Computed values

WC predicts that Lu₂Pd₂Pb (P4/mbm, No. 127) has a theoretical Eg of 0.0 eV.
HSE06@PBE predicts that ordered Ga₀.₅Al₁.₅O₃ (R3, No. 146) (+2% strain along [11-20], no Poisson relaxation) (remark: doubtful: the step to a band edge, which was taken from another method's bands, may not hold here) has a theoretical Eg of 6.4 eV. In experiments on Ga0.5Al1.5O3 (alloy, R-3c), the band gap is 7.88 eV (film, XPS energy-loss onset).